HSEsol predicts that uranium diarsenide [P4/nmm] (remark: in its own antiferromagnetic order) has a net spin moment of 0.00 μB/atom.
PBEsol gives rutile tin(IV) oxide a static k value of 12.5. Experimentally, SnO2 (P42/mnm) has a static permittivity of 9 (ceramic).
r²SCAN0 predicts that montebrasite (AlHLiO5P) has a static k value of 6.6.
vdW-DF2 predicts that zinc-blende aluminium arsenide has a C33 of 94.7 GPa, a C44 of 50.3 GPa and a C66 of 50.3 GPa. Measurements on AlAs (F-43m) find a C44 of 59 GPa.
AM05 predicts that neodymium ditelluride [P4/nmm] has a cell parameter a of 4.433 Å and a c lattice constant of 9.067 Å. When it is measured, a = 4.413, c = 9.026 Å (diffraction).
BLYP gives cadmium tetraphosphide [P21/c] an atomic volume of 22.8 Å3/atom. Measurements on CdP4 (P21/c) find a volume of 20.67 Å³/atom (diffraction).
B3LYP gives CsCdAuS2 [Cmme] an atomic volume of 32.0 Å3/atom. Experimentally, it has a volume of 27.93 Å³/atom (diffraction).
B3LYP gives CdNa2S4Sn [C2] a calculated Eg (direct) of 3.19 eV.
PBE+U predicts that cubic perovskite TlMnCl3 [Pm-3m] has a polycrystalline shear modulus G of 15.3 GPa, an isotropic Young's modulus of 39.7 GPa, an isotropic Poisson's ratio of 0.296, a C11 of 55.8 GPa, a C12 of 20.7 GPa and a C13 of 20.7 GPa.
vdW-DF2 predicts that zircon-type gadolinium orthovanadate has a cell parameter a of 7.354 Å and a c lattice constant of 6.508 Å. When GdVO4 (I41/amd) is measured, a = 7.211, c = 6.35 Å (zircon type, X-ray diffraction).
HSE06 gives alpha-tetraphosphorus trisulfide (remark: it relaxed far from the starting structure) a cell parameter a of 11.164 Å, a unit-cell edge length b of 10.133 Å and a c lattice constant of 16.287 Å. As measured, P4S3 (Pnma) has a = 10.456, b = 9.548, c = 13.625 Å (diffraction, on the paper's own axes).
r²SCAN+rVV10 gives half-Heusler MnPtSn [F-43m] an atomic volume of 19.7 Å3/atom. Experiment gives it a volume of 20.48 Å³/atom (diffraction).
PBEsol, harmonic, on the crystal relaxed again in that predicts that 1T-PtS2 [P-3m1] (remark: relaxed again to a c axis 7% shorter than its ground state's; without LO-TO splitting) has a highest optical phonon frequency at Γ of 327 cm^-1. In experiments on PtS2 (P-3m1), the highest zone-centre phonon is 343 cm⁻¹ (film, Raman).
B3LYP predicts that orthorhombic germanium(II) sulfide has a calculated bandgap energy of 2.60 eV. Experimentally, it has a band gap of 1.65 eV (orthorhombic, direct).
PBEsol gives alpha-gallium mononitride (at the r²SCAN equilibrium geometry) (remark: on the structure from r²SCAN, of the electrons alone, at long wavelengths) a refractive index of 2.43 and a birefringence magnitude of 0.0375. Experimentally, it has a refractive index of 2.5 (298 K).
r²SCAN+rVV10 predicts that cerium monosilicide [Pnma] has a formation energy from the elements of -0.73 eV per atom.
B3LYP predicts that α-dibismuth trimolybdenum dodecaoxide has an electronic dielectric constant of 4.31.
r²SCAN+D4 predicts that EuMg2Sb2 [P-3m1] has a cell parameter a of 4.686 Å and a c lattice constant of 7.672 Å. In experiments on it, a = 4.653, c = 7.667 Å (trigonal CaAl2Si2-type, single crystal, 6.6 K, single-crystal neutron diffraction).
PBE+D3 gives Cs2Hg6S7 [P42nm] a formation energy from the elements of -0.46 eV per atom.
HSE06 gives In4(P2S6)3 [P21/c] (on the r2SCAN+rVV10 structure) a calculated Eg (direct) of 2.62 eV.
BEEF-vdW predicts that yttrium scandium aluminium garnet [Ia-3d] has an atomic volume of 12.1 Å3/atom. In the lab, it shows a volume of 11.55 Å³/atom (diffraction).
revPBE+D3 predicts that Heusler AlNi2Zr has a formation energy from the elements of -0.64 eV per atom.
PBE predicts that tantalum(V) chloride [C2/m] (remark: it relaxed far from the starting structure) has an atomic volume of 36.0 Å3/atom. In experiments on it, the volume is 26.38 Å³/atom (193 K, diffraction).
RPBE predicts that A15 V3Ge [Pm-3n] has a V spin magnetic moment ms of 0.00 Bohr magnetons.
AM05 predicts that spinel zinc chromite has a polycrystalline shear modulus G of 60.3 GPa, an isotropic Young's modulus of 164 GPa, an isotropic Poisson's ratio of 0.357, a C11 of 261 GPa, a C12 of 155 GPa and a C13 of 155 GPa.
vdW-DF2 predicts that Heusler AlHfPd2 has an atomic volume of 17.7 Å3/atom.
BLYP gives Cs2HgSe2 [Pbam] a formation energy from the elements of -0.90 eV per atom.
PET-MAD, harmonic, on a structure that the potential relaxed and DFT didn't predicts that Ca12Al14O33 [I-4] (remark: without LO-TO splitting) has a highest optical phonon frequency at Γ of 926 cm^-1.
LAK predicts that Ca4GdO(BO3)3 [Cm] has a bulk elastic modulus of 108 GPa.
r²SCAN+U gives spinel LiO4Ti2 [Fd-3m] (remark: the same as without the splitting, since it is a metal in r²SCAN+U) a highest phonon frequency as q → 0 including the nonanalytic term of 637 cm^-1.
vdW-DF3-opt2 gives FeSi-type chromium monosilicide an atomic volume of 12.0 Å3/atom. Experimentally, CrSi (P213) has a volume of 12.33 Å³/atom (diffraction).
optB86b-vdW predicts that Au2Sc [I4/mmm] has an atomic volume of 18.2 Å3/atom.